Calculated properties

Compound  Space group  Functional  Result  experiment
shandite-type Co3Sn2S2  -  rVV10  lattice constant a 5.446 Å; lattice constant c 13.272 Å  a = 5.366, c = 13.173 Å (powder X-ray diffraction)
alpha-tantalum hemicarbide  -  revPBE  lattice constant a 3.132 Å; lattice constant c 4.978 Å  a = 3.091 Å (α, hexagonal)
rocksalt holmium nitride  -  MS2  lattice constant a 4.827 Å  a = 4.874 Å (NaCl type)
SrCu2O2  I41/amd  revTPSS  lattice constant a 5.407 Å; lattice constant c 9.877 Å  a = 5.48, c = 9.82 Å